crystal, symmetry, case, method, remark, theoretical maximum gap around the Fermi energy [eV], theoretical electronic gap between occupied and empty levels [eV], measured
monoclinic ZrO2, P21/c, -, PBE0@PBE, -, 6.291, 6.291, band gap = 5.5 eV
rhombohedral InGaAl2O6, "R3, No. 146", -, DFT (PBE), -, 3.152, 3.152, -
trigonal In3GaSe3S, "P3m1, No. 156", "Hg(Ga) center, 1 in 4", PBE+D3(BJ), "doubtful: the moment doesn't fit the electron count, so bands are partly filled on this k-mesh", 0.213, 0.000, -
monoclinic ordered Sn0.5Ge0.5O2, "P2/c, No. 13", "neutral V(O) center (next to 2 Ge and 1 Sn), 24-atom cell", r²SCAN+D3(BJ)-ATM, -, 1.980, 1.980, -
MgV2O6, C2/m, -, DFT-LDA, -, 2.480, 2.480, -
Na2SrCdSb2, Pmc21, -, r2SCAN meta-GGA, -, 0.642, 0.642, -
Cd5HgS5Se, P31m, -, HSE06 hybrid DFT, -, 1.770, 1.770, -
AgHgAsS3, Cc, -, DFT (PBEsol), -, 1.144, 1.144, optical gap = 1.9 eV (at an unstated temperature)
orthorhombic ordered Ge0.5Si0.5O2, "Cmmm, No. 65", -, SCAN, -, 3.849, 3.849, -
orthorhombic ordered Ge0.25Si0.75O2, "Immm, No. 71", "neutral Ge(Si) center (site 2 of 2), 48-atom cell", DFT-LDA, -, 3.785, 3.785, -
tetragonal Ba2GaTaO6, "P4/mmm, No. 123", -, r2SCAN meta-GGA, -, 1.615, 1.615, -
rhombohedral LaYAlGaO6, "R3, No. 146", "neutral Ga(La) center, 40-atom cell", revTPSS, -, 3.280, 3.280, -